crystal, symmetry, system, functional, remark, result, experiment
2H-silicon carbide, "P6₃mc, hexagonal", -, vdW-DF2, -, volume 11.2 Å³/atom, volume 10.34 Å³/atom (diffraction)
CdMgLi₂P₂, "P4̄m2, tetragonal", -, r2SCAN, -, volume 18.3 Å³/atom, -
Ru₂ScGeP, "I4mm, tetragonal", -, PBEsol, -, volume 15.5 Å³/atom, -
MoSi2-type AlAu₂, -, "+1.6% uniaxial strain along [110], other dimensions held", EAM (force field), -, lowest optical phonon at the zone centre (negative if imaginary) 88.72 cm⁻¹, -
LaHBr2, R3m, on the lattice of LaHCl2, r2SCAN+D3(BJ), without LO-TO splitting, top optical phonon 1079 cm-1, -
MoTiSe₄, "P6̄m2, hexagonal", -, LDA, -, lowest optical phonon at the zone centre (negative if imaginary) 23.80 cm⁻¹, -
aluminum monoxycarbide, "P4̄m2, tetragonal", -, PET-OMat-S (machine-learned potential), -, shear modulus (Hill average) 102.3 GPa; Young's modulus (Hill average) 250.0 GPa; elastic constant C11 338.9 GPa; elastic constant C12 57.55 GPa; elastic constant C13 111.0 GPa; elastic constant C33 164.9 GPa, -
SnIr₂GeTe₈, "P1̄, triclinic", -, r2SCAN, -, volume 27.6 Å³/atom, -
vanadium(III) sulfide, "R3̄c, rhombohedral", at 6 GPa, PBEsol, -, lowest optical phonon at the zone centre (negative if imaginary) 151.8 cm⁻¹, -
MgAg2GeS4, I-4, -, PET-MAD-S 1.6 (machine-learned potential), -, volume 22.4 Å³/atom, -
LaSbAs, "P6̄m2, hexagonal", -, r2SCAN, -, "density of states within about 0.2 eV of the Fermi level 0.595 states/eV per atom; Drude plasma energy (mean over directions) 5.888 eV; Drude plasma energy (in the basal plane) 6.619 eV; Drude plasma energy (along c) 4.051 eV; resistivity times mean free path, ρλ (mean over directions) 11.86 10⁻¹⁶ Ω m²; resistivity times mean free path, ρλ (in the basal plane) 9.802 10⁻¹⁶ Ω m²", -
ScLa₄, "R3̄m, rhombohedral", at 2 GPa, r2SCAN+SOC, -, density of states within about 0.2 eV of the Fermi level 1.459 states/eV per atom, -
AlIn₅Sb₅As, "P3m1, trigonal", -, PBEsol, without LO-TO splitting, top optical phonon 307 cm-1, -
CuPtLa₂, "Amm2, orthorhombic", -, PBEsol, -, lattice constant a 4.482 Å; lattice constant b 3.967 Å; lattice constant c 10.90 Å; density 9.195 g/cm³; mean distance to the nearest neighbour 2.910 Å, -
tungsten, -, -, r2SCAN, -, "density of states within about 0.2 eV of the Fermi level 0.397 states/eV per atom; mean Fermi velocity 8.509 10⁵ m/s; Drude plasma energy (mean over directions) 7.516 eV; resistivity times mean free path, ρλ (mean over directions) 8.905 10⁻¹⁶ Ω m²", "plasma energy 6.2 eV (295 K, Drude fit); W (Im-3m): product of resistivity and mean free path 10.1 10⁻¹⁶ Ω m² (film, by Fuchs' model, Fuchs-Sondheimer fit of resistivity against thickness)"
In₂MgSiO₆, "R3̄, rhombohedral", -, r2SCAN+rVV10, -, volume 10.1 Å³/atom, -
SnZnNa₂S₄, "I4̄2m, tetragonal", -, PBEsol, -, mean electron mass 0.25 m_e, -
PtPdGe, "P4/nmm, tetragonal", -, SevenNet-0 (machine-learned potential), without LO-TO splitting, top optical phonon 240 cm-1, -
MnCd₄Se₂Te₃, "Imm2, orthorhombic", -, HSE06, not the ground state, density 5.395 g/cm³; mean distance to the nearest neighbour 2.734 Å; lattice constant a 4.507 Å; lattice constant b 4.508 Å; lattice constant c 31.67 Å; mean distance from the Mn site to its 4 nearest neighbours 2.760 Å, -
Ga₂Au₂CaSr, "P3̄m1, trigonal", -0.75% uniaxial strain along [1-100], HISS, -, volume 23.3 Å³/atom, -
Pt3Cd, P4/mmm, -, SevenNet-l3i5 (machine-learned potential), -, volume 16.7 Å³/atom, -
TiHf₂S₂Se₄, "P3m1, trigonal", "-4.5% biaxial strain in the (0001) plane, other dimensions held", rVV10, -, computed band gap 0.00 eV, -
LiKTe, "P6̄m2, hexagonal", -, PBEsol on HSE06 bands + SOC, -, electron mobility at 300 K (mean over directions) 84.99 cm²/(V s); electron mobility at 300 K (in the basal plane) 79.34 cm²/(V s); electron mobility at 300 K (along c) 96.28 cm²/(V s), -
Zn₃Sr₂BaO₆, "C2, monoclinic", at 1.5 GPa, r2SCAN, -, lowest optical phonon at the zone centre (negative if imaginary) 57.10 cm⁻¹; mean electronic relative permittivity 3.727; long-wavelength refractive index (mean over directions) 1.931, -